Computed values

With TM, we obtain for Co3 Ru3 Ta1 W1 (#99) a mean atomic volume of 13 Å³ per atom.

Calculations on Cd1 Se3 Zn2 (#44) (under 4 GPa) with PET-OMAD-S (machine-learned potential) yield a mean atomic volume of 23 Å³ per atom.

With DFT-PBEsol, we obtain for ordered AgInSe0.5S1.5 (#5) ((001) biaxial strain, ε = +1.5%) a mean atomic volume of 25 Å³ per atom.

Calculations on Gd3 O1 Zr1 (#115) with DFT (r2SCAN) yield a mean atomic volume of 24 Å³ per atom.

With DFT-PBEsol, we obtain for Ir1 O4 Pd1 (#65) ((001) biaxial strain, ε = +0.75%) a mean atomic volume of 11 Å³ per atom.

With r²SCAN+rVV10, we obtain for ordered CrAl0.5Ga0.5S3 (#8) a mean atomic volume of 19 Å³ per atom.

With DFT-PBEsol, we obtain for Ag1 Cl3 Mg1 (#162) ((11-20) biaxial strain, ε = +1.2%) a mean atomic volume of 23 Å³ per atom.

With GAM, we obtain for Ag1 Hf1 Ta1 (#129) a mean atomic volume of 20 Å³ per atom.

Calculations on Hf2 Pt1 V3 (#166) (under uniaxial strain of -0.75% in the [0001] direction) with HSEsol+SOC yield a mean atomic volume of 16 Å³ per atom.

Calculations on Al3 As4 B3 Sb2 (#156) ((0001) biaxial strain, ε = -1.5%) with SG4 yield a mean atomic volume of 19 Å³ per atom.

Calculations on Al4 As4 Cd1 Te1 (#160) with hybrid DFT (HSE06) yield a mean atomic volume of 25 Å³ per atom.

With DFT-PBEsol, we obtain for ordered Cd0.4Hg0.4Zn0.2Se (#8) a mean atomic volume of 27 Å³ per atom.

Calculations on Pt3 S4 Se2 (#12) with rVV10 yield a mean atomic volume of 20 Å³ per atom.

Calculations on Cd1 Ge2 P4 Pb1 (#82) with DFT (r2SCAN) yield a mean atomic volume of 24 Å³ per atom.

Calculations on Bi1 F1 O1 (#186) with optPBE-vdW yield a mean atomic volume of 15 Å³ per atom. When Bi1 F1 O1 (P4/nmm) is measured, the volume is 14.57 Å³/atom (diffraction).

Calculations on ordered In0.5Ga1.5PBi (#6) with DFT (r2SCAN) yield a mean atomic volume of 27 Å³ per atom.

Calculations on ordered Cs0.5Rb0.5ZnBi (#164) with DFT-PBEsol yield a mean atomic volume of 37 Å³ per atom.

Calculations on CaYZn2Ge2 (P-3m1) with PET-OMat-S (machine-learned potential) yield a mean atomic volume of 21 Å³ per atom.

Calculations on YSH (P63/mmc) with vdW-DF-cx yield a mean atomic volume of 15 Å³ per atom.

Calculations on CrB-type YSi with optPBE-vdW yield a mean atomic volume of 22 Å³ per atom.

With DFT (LDA), we obtain for S3 Se5 (#1) (under 6 GPa) a mean atomic volume of 20 Å³ per atom.

With PET-OMAD-S (machine-learned potential), we obtain for Hf1 Pd2 Si2 (#139) a mean atomic volume of 15 Å³ per atom.

With MACE-MPA-0 (machine-learned potential), we obtain for Pb3Sn2SeTe4 (R-3m) a mean atomic volume of 33 Å³ per atom.

Calculations on Be1 Cd2 Mg1 Se2 Te2 (#35) with r²SCAN+D3(BJ) yield a mean atomic volume of 28 Å³ per atom.

With DFT-PBEsol, we obtain for Al1 Nb1 Ti1 W1 (#99) (under 2.5 GPa) a mean atomic volume of 16 Å³ per atom.

With hybrid DFT (HSE06), we obtain for Al1 Au1 Sc1 Zn1 (#216) a mean atomic volume of 17 Å³ per atom.

With HSE03, we obtain for InTiGa2 (P4/mmm) a mean atomic volume of 18 Å³ per atom.

With PET-OMat-S (machine-learned potential), we obtain for Be1 Mg3 S1 Te3 (#160) a mean atomic volume of 28 Å³ per atom.

With BEEF-vdW, we obtain for Au1 Cl1 Cs2 (#63) ((001) biaxial strain, ε = +1.2%) (remark: doubtful: it relaxed to a cell whose proportions differ from the given one's by over 8%) a mean atomic volume of 48 Å³ per atom.

With PET-MAD-S 1.6 (machine-learned potential), we obtain for Ba1 Mg1 Pd2 Zn1 (#119) a mean atomic volume of 22 Å³ per atom.

Calculations on Ag1 Te1 Tl1 (#62) ((001) biaxial strain, ε = +1.6%) with DFT (r2SCAN) yield a mean atomic volume of 29 Å³ per atom. Experiment gives unstrained Ag1 Te1 Tl1 (Pnma) a volume of 27.63 Å³/atom (diffraction).

With EAM (force field), we obtain for W2MoAl (P42/mmc) a mean atomic volume of 17 Å³ per atom.